Computed values

- H₃Br₃O₂ (P1): optB86b-vdW atomic volume 21 Å3/atom
- KLaF₄ (potassium lanthanum fluoride) (P2₁/m): r²SCANh atomic volume 16 Å3/atom
- TaSmON₂ (Pnma): PBE atomic volume 13 Å3/atom
- HgMoO4 (C2/c): r2SCAN atomic volume 14 Å3/atom [measured: volume 13.58 Å³/atom (diffraction)]
- defect chalcopyrite Ga₂ZnSe₄: r²SCANh atomic volume 24 Å3/atom
- Li₂ZnO₂ (lithium zinc oxide) (Fdd2): r2SCAN atomic volume 10 Å3/atom
- Ca₂La₃Fe₃O₁₂ (calcium lanthanum iron oxide) (P1): r2SCAN atomic volume 12 Å3/atom
- Er₂Rh₃Ge (erbium rhodium germanide) (R3̄m): r2SCAN atomic volume 17 Å3/atom
- SrMnTeO6 (P312): r²SCAN+U atomic volume 13 Å3/atom
- Zr2TlN (P63/mmc): r2SCAN atomic volume 18 Å3/atom
- MnFeIrO₆ (manganese iron iridium oxide) (P3̄1c): r2SCAN atomic volume 10 Å3/atom
- Ca₂(OH)₄·3H₂O (C2): r²SCAN+D3 atomic volume 9 Å3/atom